Simulation summary

Within MACE-MPA-0 (machine-learned potential), AuInRhY in Pmmm, #47 (remark: doubtful: it relaxed to a cell whose proportions differ from the given one's by over 8%) is found to have a formation energy per atom of -0.60 eV atom⁻¹.

Al6As4PSb in P3m1, #156 (lattice fixed to that of Ga6PAs4Sb) was studied in DFT-r2SCAN, where its lowest Γ-point phonon frequency excluding acoustic modes (imaginary reported as negative) equals 41.85 cm⁻¹.

Within MACE-MPA-0 (machine-learned potential), NNi2Si2Sr in I4/mmm, #139 (+3% uniaxial deformation along [100], cell otherwise fixed) is found to have an E_strain of 5.843 meV/atom and an applied uniaxial stress (σ > 0 for tension) of 4.195 GPa.

B2 CoSc was studied in r²SCAN+rVV10, where its average volume per atom equals 15.3 A^3/atom. When it is measured, the volume is 15.55 Å³/atom (diffraction).

Within r²SCAN+rVV10, TiO2 in Fd-3m is found to have an average volume per atom of 24.2 A^3/atom. When TiO2 (P42/mnm) is measured, the volume is 10.41 Å³/atom (diffraction).

Within TM, AlMg6Pd2 in P-3m1, #164 is found to have a formation energy per atom of -0.26 eV atom⁻¹.

cubic InN was studied in DFT-r2SCAN, where its average volume per atom equals 15.7 A^3/atom. Experiment gives InN (P63mc) a volume of 15.39 Å³/atom (diffraction).

Within HSE12, hexagonal InGaO3 in P63/mmc is found to have a computed band gap of 3.81 eV. In experiments on InGaO3 (β-Ga2O3 type, C2/m), the band gap is 3.3 eV (approximate).